DFT results

Compound; Space group; System; observed; Functional; Remark; Result
MnCrP2; P63/mmc; -; -; HSE06; doubtful; "Voigt–Reuss–Hill shear modulus 35.22 GPa; VRH Young's modulus 93.16 GPa; c11 129.8 GPa; c12 72.93 GPa; c13 58.95 GPa; c33 146.3 GPa"
tetragonal Hg2BeTe3; I4/mmm; -; -; MACE-MPA-0 (machine-learned potential); -; bulk modulus 31 GPa
rhombohedral HfSeH2; R3m; -; -; r²SCAN; -; bulk modulus 114 GPa
C6H4N2S4; P21/c; -; -; LDA; doubtful: the gap is so narrow that the bands may be crossed or inverted; calculated E_g 0.1 eV
orthorhombic GaVSe4; Pnc2; -; -; PBEsol; -; "crystallographic density D_x 5.972 g cm⁻³; average distance from each atom to its closest neighbor 2.445 Å; a-axis length 6.408 Å; lattice parameter b 5.279 Å; unit cell dimension c 7.176 Å; average first-shell bond length around the Se site 2.502 Å"
trigonal ZrP2O6F2; P-3m1; -; -; SevenNet-0+D3(BJ) (machine-learned potential); -; formation energy from the elements -2.7 eV per atom
monoclinic AsPTe3; C2/m; -; -; rVV10; -; V/N 28 A^3/atom
TaMoCo8Al2; P3m1; -; -; LDA; -; calculated E_g 0.0 eV
monoclinic Al2Si2O7; P2_1/m; -; -; SevenNet-0 (machine-learned potential); -; V/N 11 A^3/atom
orthorhombic Ni5PdSi3; Amm2; -; -; MACE-MPA-0 (machine-learned potential); -; V/N 12 A^3/atom
orthorhombic LaYAl2O6; Imm2; -; -; MACE-MPA-0 (machine-learned potential); -; "Voigt–Reuss–Hill shear modulus 108.0 GPa; VRH Young's modulus 271.6 GPa; Hill-averaged Poisson ratio 0.258; polycrystalline longitudinal sound velocity 7.564 km/s; polycrystalline transverse sound velocity 4.320 km/s; Debye temperature derived from elastic moduli 645.7 K"
tetragonal Mn3FePt4; P4/mmm; -; -; OFR2; not the ground state; "average DOS within approximately ±0.2 eV of the Fermi level 0.486 states/eV per atom; spin polarisation near the Fermi level -42.88 %; largest local spin magnetic moment μ_spin 3.944 μB"
monoclinic Sr2Ti2SnO8; C2/m; -; -; HSE06; -; "crystallographic density D_x 4.769 g cm⁻³; average distance from each atom to its closest neighbor 2.026 Å; a-axis length 11.80 Å; lattice parameter b 6.153 Å; unit cell dimension c 5.308 Å; angle β between the conventional lattice vectors a and c 110.7 deg"
RhPdO2 delafossite; -; -0.8% strain applied along the [0001] axis; unstrained RhPdO2 (R-3m): band gap 0 eV (metallic, no gap); PBEsol+DMFT; -; calculated E_g 0.0 eV
rhombohedral Ti2WCo6Ni3; R3m; -; -; LDA; -; average DOS within approximately ±0.4 eV of the Fermi level 1.019 states/eV per atom
orthorhombic SrSn2Se3; Immm; -; -; PBEsol; -; calculated minimum direct energy gap 0.659 eV